We ran DFT-r2SCAN on Pb3ZrTi2O9 in Pmm2 (+1% equibiaxial strain in (001)) and found that its atomic volume is 14 Å³/atom. When wurtzite aluminium antimonide is calculated with PET-OMAD-S (machine-learned potential), the atomic volume is 29 Å³/atom. In experiments on AlSb (F-43m), the volume is 28.86 Å³/atom (diffraction). We ran MEAM (force field) on Pt3Fe in P4/mmm and found that its atomic volume is 14 Å³/atom. When Pt3Fe (Pm-3m) is measured, the volume is 14.42 Å³/atom (diffraction). We ran DFT-r2SCAN on BaAlGe in P-6m2 (+2.25% equibiaxial strain in (0001)) and found that its atomic volume is 29 Å³/atom. We ran Stillinger-Weber (force field) on ordered Hg0.5Zn0.5Te in P-4m2 (-3% equibiaxial strain in (110)) and found that its atomic volume is 30 Å³/atom. When Cu2ZnSnO4 in P-3m1 (under 2 GPa pressure) is calculated with DFT (LDA), the atomic volume is 12 Å³/atom. We ran DFT-PBEsol on AlBAs2 in Cm and found that its atomic volume is 19 Å³/atom. We ran EAM (force field) on AlNi in R-3m (+4.5% equibiaxial strain in (0001)) and found that its atomic volume is 13 Å³/atom. In the lab, unstrained AlNi (Pm-3m) shows a volume of 11.96 Å³/atom (diffraction). We ran PET-OMat-S (machine-learned potential) on β-tridymite SiO2 in P63/mmc and found that its atomic volume is 17 Å³/atom. Measurements on it find a volume of 15.23 Å³/atom (diffraction). When W2O3Se3 in Cmm2 is calculated with PET-OMat-S+D3(BJ) (machine-learned potential), the atomic volume is 27 Å³/atom. We ran DFT-PBE on Zr3Si3N8 in Imm2 and found that its atomic volume is 12 Å³/atom. When Sn3Pb5Se7Te in Pm is calculated with rev-vdW-DF2, the atomic volume is 29 Å³/atom. We ran CHGNet 0.3.0+D3(BJ) (machine-learned potential) on Ba3In2O6 in I4/mmm (-1.6% equibiaxial strain in (100)) and found that its atomic volume is 17 Å³/atom. Measurements on unstrained Ba3In2O6 (I4/mmm) find a volume of 17.33 Å³/atom (diffraction). We ran MACE-MPA-0 (machine-learned potential) on Hf2TiMoSi2 in P21/m and found that its atomic volume is 17 Å³/atom. We ran DFT-PBEsol on ordered Zr0.5Hf0.5Mo2N3 in P-3m1 and found that its atomic volume is 10 Å³/atom. We ran DFT (LDA) on BaAl2ZrO6 in R32 and found that its atomic volume is 11 Å³/atom. When Pb2TiTaO6 in P4/mmm (-1% uniaxial strain along [100]) is calculated with DFT-PBEsol, the atomic volume is 13 Å³/atom. We ran DFT (LDA) on WZ indium monophosphide and found that its atomic volume is 25 Å³/atom. In the lab, InP (F-43m) shows a volume of 25.41 Å³/atom (diffraction). When hexagonal close-packed elemental tantalum is calculated with DFT (LDA), the atomic volume is 18 Å³/atom. As measured, Ta (P-421m) has a volume of 18.34 Å³/atom (diffraction). When YAg4In in F-43m is calculated with PET-MAD-S 1.6 (machine-learned potential), the atomic volume is 20 Å³/atom. When SnSi5C2Ge4 in Cm is calculated with DFT-PBE, the atomic volume is 19 Å³/atom. We ran DFT-PBEsol on AgPb3 in I4/mmm (-0.75% equibiaxial strain in (100)) and found that its atomic volume is 27 Å³/atom. We ran PET-OMAD-S (machine-learned potential) on Sn2Si3CGe4 in R3m (+3% equibiaxial strain in (0001)) and found that its atomic volume is 22 Å³/atom. We ran PET-OMat-S (machine-learned potential) on K2AgGaF6 in Fm-3m and found that its atomic volume is 16 Å³/atom. When trilithium bismuthide in P63/mmc is calculated with PET-OMat-S+D3(BJ) (machine-learned potential), the atomic volume is 20 Å³/atom. We ran PET-OMat-S (machine-learned potential) on alpha-divanadium pentoxide in Pmmn (+0.5% equibiaxial strain in (100)) (remark: doubtful: it relaxed to a cell whose proportions differ from the given one's by over 8%) and found that its atomic volume is 14 Å³/atom. In the lab, unstrained V2O5 (Pmmn) shows a volume of 12.65 Å³/atom (diffraction). We ran DFT-PBEsol on ordered Ge0.25Si0.75O2 in Immm and found that its atomic volume is 8 Å³/atom. When ScInAlN3 in Imm2 (-1.5% uniaxial deformation along [100]) is calculated with PET-OMat-S+D3(BJ) (machine-learned potential), the atomic volume is 11 Å³/atom. When ordered Ta0.25Nb0.75Se2 in P2/m (-0.75% uniaxial deformation along [100]) is calculated with DFT-r2SCAN, the atomic volume is 22 Å³/atom. When TaZrN2 in P-6 is calculated with DFT-PBE, the atomic volume is 12 Å³/atom. We ran DFT-PBEsol on LuYO3 in P3m1 (+1% equibiaxial strain in (0001)) and found that its atomic volume is 13 Å³/atom. When GaN in P63/mmc (at 10 GPa) is calculated with DFT (LDA), the atomic volume is 10 Å³/atom. Experimentally, GaN (P63mc) at ambient pressure has a volume of 11.52 Å³/atom (diffraction).